{"compound": "B2MgO4", "space_group": "I-4, No. 82", "method": "r2SCAN", "atomic volume [Å3/atom]": 8.2}
{"compound": "AlF15Mn4", "space_group": "C2/c, No. 15", "method": "r²SCAN+U", "atomic volume [Å3/atom]": 12.2}
{"compound": "BNb5Ru4", "space_group": "P-1, No. 2", "method": "r2SCAN", "atomic volume [Å3/atom]": 14.9}
{"compound": "Ga2O3Si", "space_group": "P6_3/mmc, No. 194", "system": "NSP calculation", "method": "r2SCAN", "atomic volume [Å3/atom]": 17.3}
{"compound": "O5VY2", "space_group": "P2_12_12_1, No. 19", "method": "r²SCAN+U", "atomic volume [Å3/atom]": 12.7}
{"compound": "La2MnNiO6", "space_group": "P2_1/m, No. 11", "method": "r²SCAN+U", "atomic volume [Å3/atom]": 11.7}
{"compound": "AgGeSn2Ta2TiZn", "space_group": "C2, No. 5", "method": "r2SCAN", "atomic volume [Å3/atom]": 18.5}
{"compound": "La2(Te2O4)(SO4)2", "space_group": "P21/c", "method": "r²SCAN+rVV10", "atomic volume [Å3/atom]": 14.7}
{"compound": "CaSn3", "space_group": "Pm-3m, No. 221", "method": "PBEsol", "atomic volume [Å3/atom]": 25.8, "expt.": "volume = 26.49 Å³/atom (diffraction)"}
{"compound": "CeO4Tm2", "space_group": "C2/m, No. 12", "method": "r²SCAN+U", "atomic volume [Å3/atom]": 14.9}
{"compound": "ordered Sr0.25Ca0.75CrO2", "space_group": "Pmm2, No. 25", "method": "r²SCAN+U", "atomic volume [Å3/atom]": 13.4}
{"compound": "F2Sn", "space_group": "C2/c, No. 15", "system": "NSP calculation", "method": "r²SCAN+rVV10", "atomic volume [Å3/atom]": 16.7, "expt.": "F2Sn (P212121): volume = 18.11 Å³/atom (diffraction)"}
{"compound": "N6P3Ti", "space_group": "C2/c, No. 15", "method": "r²SCAN+rVV10", "atomic volume [Å3/atom]": 10.5}
{"compound": "NbTe8Ti5", "space_group": "Pm, No. 6", "method": "PBEsol", "atomic volume [Å3/atom]": 22.9}
{"compound": "Ag2GeHgTe4", "space_group": "I-42m, No. 121", "method": "r²SCAN+rVV10", "atomic volume [Å3/atom]": 31.6}
{"compound": "Li2SnS3", "space_group": "C2/c", "method": "r²SCANh", "atomic volume [Å3/atom]": 18.1, "expt.": "volume = 18.06 Å³/atom (296 K, diffraction)"}